First-principles data

- WS2 [P63/mmc], -2% biaxial strain in the (0001) plane: GFN1-xTB (tight binding) lowest optical phonon at the zone centre (negative if imaginary) 23.76 cm⁻¹
- CuAlO2 [P4mm]: PBEsol mean Fermi velocity 1.726 10⁵ m/s
- hexagonal lithium persulfide [P-62m]: PET-OMat-S (machine-learned potential) volume 16.8 Å³/atom
- tetragonal Ag2 O4 Zn1 [I41/a]: MACE-MPA-0 (machine-learned potential) volume 12.1 Å³/atom
- rhombohedral K1 N2 O8 Sb1 [R-3], -1.5% biaxial strain in the (0001) plane: PET-OMat-S (machine-learned potential) volume 12.1 Å³/atom
- hexagonal C2 Si1 Sn1 [P63mc], +3% shear strain between [1-100] and [0001]: r2SCAN (remark: doubtful) mean electron effective mass 0.31 m_e
- B2 PdMn: MACE-MPA-0 (machine-learned potential) (remark: not the ground state) volume 15.2 Å³/atom; vs experiment: volume = 15.63 Å³/atom (diffraction)
- monoclinic Al1 Ga1 In4 Sb6 [Cm], +1% uniaxial strain along [100]: PET-OMat-S+D3(BJ) (machine-learned potential) volume 33.0 Å³/atom
- Cs2FI [R-3m], at 6 GPa: PBE static dielectric constant 5.9
- CuO, sheet: PBEsol density of states within about 0.2 eV of the Fermi level 0.437 states/eV per atom
- rhombohedral Ga2 N1 P1 [R3m], at 6 GPa: PBE lattice constant a 3.492 Å, lattice constant c 17.41 Å, density 4.997 g/cm³, mean distance to the nearest neighbour 2.058 Å, shortest distance from P to its first shell of neighbours 2.242 Å, longest distance from P to its first shell of neighbours 2.327 Å
- orthorhombic Co1 Fe1 Ni1 Pt1 [Pmmm]: WC net magnetic moment 1.40 μB/atom; vs experiment: Co1 Fe1 Ni1 Pt1 (alloy, Fm-3m): saturation moment per atom = 1.452 μB (50 K, isothermal magnetization)
- BaSrTi2O6 [I4mm]: r2SCAN lattice constant a 5.588 Å, lattice constant c 7.981 Å, density 5.553 g/cm³, mean distance to the nearest neighbour 2.094 Å, shortest distance from O to its first shell of neighbours 1.877 Å, longest distance from O to its first shell of neighbours 2.113 Å
- tetragonal Cd2 S1 Se1 [P4/mmm], -0.8% uniaxial strain along [001]: r2SCAN+D4 (remark: without LO-TO splitting) highest zone-center phonon frequency 217 cm-1
- trigonal B3 Ga2 In1 N6 [P3m1]: GW (G0W0 from PBEsol) calculated band gap 1.40 eV
- trigonal Cd5 S5 Se1 Zn1 [P31m]: r2SCAN volume 24.9 Å³/atom
- monoclinic Al6 As1 P4 Sb1 [Cm]: PBE (remark: doubtful: it includes the strain energy of another functional's geometry) formation energy -0.50 eV/atom
- triclinic S2 Se1 Te1 Zn4 [P1]: PET-OMat-S (machine-learned potential) volume 23.2 Å³/atom
- tetragonal Al1 In2 P2 Sb1 [I-4m2], +1.5% biaxial strain in the (001) plane, other dimensions held: LDA calculated smallest direct gap 0.345 eV
- hcp Zn [P63/mmc]: rev-vdW-DF2 density of states within about 0.2 eV of the Fermi level 0.284 states/eV per atom, mean Fermi velocity 11.26 10⁵ m/s
- β-tin germanium [I41/amd]: PBE (remark: without LO-TO splitting) highest zone-center phonon frequency 163 cm-1; vs experiment: Ge (Fd-3m): highest zone-centre phonon = 301 cm⁻¹ (Raman spectroscopy)
- cubic Al1 Ni2 W1 [Fm-3m], on the lattice of TiNi2Al: revPBE net magnetic moment 0.00 μB/atom
- orthorhombic C1 N3 Nb4 [Pmn21]: r2SCAN (remark: doubtful: it includes the strain energy of another functional's geometry) energy relative to the Pmm2 order 0.207 meV/atom
- trigonal Mn2 Ni1 O3 [P-3m1], -2.4% uniaxial strain along [0001], other dimensions held: CHGNet 0.3.0 (machine-learned potential) energy relative to the unstrained cell 3.180 meV/atom, uniaxial stress, positive in tension -3.826 GPa